DFT results

1. orthorhombic tridymite (silica) (C222_1, no. 20), -0.75% uniaxial strain along [100]: DFT-PBE strain-induced change in total energy 0.239 meV/atom, stress along the uniaxial loading direction (positive for tension) -0.492 GPa
2. Al2 O6 Sn1 Sr1 (Imm2, no. 44): DFT-PBE calculated minimum direct band gap 1.315 eV
3. Ga1 In1 S1 Se1 (R3m, no. 160), +0.8% biaxial strain in the (0001) plane: PBEsol+D3(BJ) calculated minimum direct band gap 0.521 eV
4. HfZr4N5 (R-3m), +1.5% uniaxial strain along [0001]: DFT-PBE cell volume per atom 12.1 Å^3/atom
5. Hf1 O8 Ta2 Zr1 (Pm, no. 6), -3% uniaxial strain along [100]: DFT-r2SCAN DOS within ~0.4 eV of EF 0.390 states/eV per atom, strain-induced change in total energy 7.269 meV/atom, stress along the uniaxial loading direction (positive for tension) -6.952 GPa
6. Ag2 O7 P2 Pd1 (C2/c, no. 15), +1% biaxial strain in the (010) plane: DFT-PBE cell volume per atom 14.5 Å^3/atom; vs experiment: unstrained Ag2 O7 P2 Pd1 (C2/c): volume = 13.71 Å³/atom (293 K, diffraction)
7. Ga2AlInAsBi3 (Cm), -1% uniaxial strain along [010]: DFT-PBE (remark: doubtful) DOS within ~0.2 eV of EF 0.073 states/eV per atom
8. Cl7 Tl4 (R-3m, no. 166), at 4 GPa: DFT-PBEsol hole effective mass mh* harmonically averaged over directions 1.340 m_0